Computed values

Crystal  Symmetry  Case  Functional  Volume [Å³/atom]  experiment
TaAlCo4  F-43m, cubic  -  r²SCAN  11.8  -
IrGa  P63/mmc, hexagonal  -  PBEsol  15.7  IrGa (Pm-3m): volume = 13.55 Å³/atom (diffraction)
chalcopyrite ZnSiP2  I-42d, tetragonal  -  AM05  18.8  -
Mg3Sn2Se5  R-3m, rhombohedral  -  HSE06  23.4  -
LaGaZn  C2/m, monoclinic  -  HSE06  22.8  -
Ca3Cd2Cu2As4  P-3m1, trigonal  (11-20) in-plane biaxial strain of -0.75%  PET-MAD-S 1.6+D3(BJ) (machine-learned potential)  20.9  -
ordered CdTe0.5Se0.5  P-4m2, tetragonal  -  PBEsol  31.2  -
MgZnSiO4  Cmc21, orthorhombic  -  HSE06  8.8  -